Simulation summary

PET-OMAD-S (machine-learned potential) gives ZrMo (space group P4/nmm) a cell volume per atom of 18.3 Å³ per atom.
HSE06 hybrid DFT gives Ru<sub>3</sub>WO<sub>8</sub> (space group Immm) a cell volume per atom of 10.6 Å³ per atom.
r2SCAN meta-GGA predicts that Lu<sub>3</sub>N<sub>2</sub> (space group P-3m1) has a cell volume per atom of 16.4 Å³ per atom.
AM05 predicts that chalcopyrite-type zinc germanium diphosphide (-0.5% biaxial strain in the (001) plane) has a cell volume per atom of 19.8 Å³ per atom. Experiment gives unstrained ZnGeP2 (I-42d) a volume of 20.05 Å³/atom (diffraction).
r2SCAN meta-GGA predicts that PtNiCu<sub>2</sub>Al<sub>4</sub> (space group Pmmm) has a cell volume per atom of 13.0 Å³ per atom.
DFT (PBEsol) gives Li2O (space group Pnma) (-0.5% uniaxial strain along [010]) a cell volume per atom of 7.6 Å³ per atom. Measurements on unstrained Li2O (Fm-3m) find a volume of 8.26 Å³/atom (diffraction).
r2SCAN meta-GGA predicts that Ti<sub>4</sub>Pt<sub>4</sub>Pb<sub>3</sub>Si (space group Pmm2) has a cell volume per atom of 19.7 Å³ per atom.
DFT (PBEsol) gives ordered Ge<sub>0.7</sub>Si<sub>0.3</sub> (space group R3m) a cell volume per atom of 21.9 Å³ per atom.
r2SCAN meta-GGA gives Cs3NaAuI2Cl (space group Pm) a cell volume per atom of 48.8 Å³ per atom.
PET-MAD-S 1.6 (machine-learned potential) predicts that AlSb (space group P42/mnm) has a cell volume per atom of 30.9 Å³ per atom. Experimentally, AlSb (F-43m) has a volume of 28.86 Å³/atom (diffraction).
BEEF-vdW predicts that WAl3 (space group Pmm2) has a cell volume per atom of 15.4 Å³ per atom.
r2SCAN-L predicts that CaGaN (space group P4/mmm) has a cell volume per atom of 16.4 Å³ per atom. As measured, CaGaN (P4/nmm) has a volume of 16.05 Å³/atom (diffraction).
PET-MAD-S 1.6 (machine-learned potential) predicts that Sr<sub>3</sub>BN<sub>3</sub> (space group P4/mmm) has a cell volume per atom of 17.6 Å³ per atom.
HSE06 hybrid DFT gives CsCl-type iron monoaluminide (remark: doubtful) a cell volume per atom of 13.4 Å³ per atom. Experiment gives it a volume of 12.32 Å³/atom (diffraction).
DFT (PBEsol) predicts that Al<sub>4</sub>AsTe<sub>3</sub> (space group I4/mmm) has a cell volume per atom of 22.6 Å³ per atom.
DFT (PBEsol) gives V<sub>3</sub>Zn (space group Pm-3n) a cell volume per atom of 13.0 Å³ per atom.
r2SCAN meta-GGA gives YScAg2 (space group P4/mmm) a cell volume per atom of 21.8 Å³ per atom.
MACE-MPA-0 (machine-learned potential) gives ordered NiAl<sub>1.5</sub>In<sub>0.5</sub> (space group Pn-3m) a cell volume per atom of 16.5 Å³ per atom.
SevenNet-l3i5+D3(BJ) (machine-learned potential) predicts that SrSn<sub>2</sub>N<sub>2</sub> (space group R-3m) (remark: doubtful: it relaxed to a cell whose proportions differ from the given one's by over 8%) has a cell volume per atom of 17.7 Å³ per atom.
HSE06 hybrid DFT gives Mg<sub>3</sub>Se<sub>2</sub>Te (space group Imm2) a cell volume per atom of 28.6 Å³ per atom.
r2SCAN-L predicts that thortveitite-type lutetium disilicate (at 4 GPa) has a cell volume per atom of 12.3 Å³ per atom. Measurements on Lu2Si2O7 (C2/m) at ambient pressure find a volume of 12.51 Å³/atom (293 K, diffraction).
HSE06+D3(BJ) gives P<sub>4</sub>Te<sub>3</sub> (space group R-3m) (at 1.5 GPa) a cell volume per atom of 20.2 Å³ per atom.
DFT (PBEsol) gives In<sub>4</sub>N<sub>3</sub>P (space group Cm) a cell volume per atom of 17.7 Å³ per atom.
r2SCAN meta-GGA gives ordered LiTa<sub>0.5</sub>Nb<sub>0.5</sub>O<sub>3</sub> (space group Imm2) a cell volume per atom of 12.4 Å³ per atom.
PET-OMAD-S (machine-learned potential) gives Ag<sub>3</sub>Al (space group I4/mmm) a cell volume per atom of 16.2 Å³ per atom.
r2SCAN meta-GGA predicts that ZnAu<sub>2</sub>Al (space group P4/mmm) has a cell volume per atom of 15.8 Å³ per atom.
rVV10 gives ZrTe2S6 (space group C2/m) (-3% biaxial strain in the (001) plane) a cell volume per atom of 23.9 Å³ per atom.
r2SCAN meta-GGA predicts that Ga<sub>3</sub>N<sub>2</sub>As (space group P3m1) (+1% biaxial strain in the (10-10) plane) has a cell volume per atom of 14.9 Å³ per atom.
BEEF-vdW predicts that ordered HgBr<sub>1.5</sub>I<sub>0.5</sub> (space group Cm) (at 0.5 GPa) has a cell volume per atom of 38.6 Å³ per atom.
Stillinger-Weber (force field) gives HgZn<sub>2</sub>SeTe<sub>2</sub> (space group Imm2) a cell volume per atom of 28.1 Å³ per atom.
DFT (PBEsol) predicts that V<sub>3</sub>N (space group P6<sub>3</sub>22) has a cell volume per atom of 11.2 Å³ per atom.
DFT (PBEsol) gives Ga<sub>3</sub>NPAs (space group Imm2) a cell volume per atom of 17.6 Å³ per atom.